DFT results

Task: estimate the TASK result for silicon phosphide (R3m, no. 160).
Answer: calculated band gap 0.8 eV
When SiP (Cmc21) is measured, the band gap is 1.71 eV.

Q: What does r2SCAN give for CsGeTeS2 (P1, no. 1)?
A: The formation energy is -0.7 eV/atom.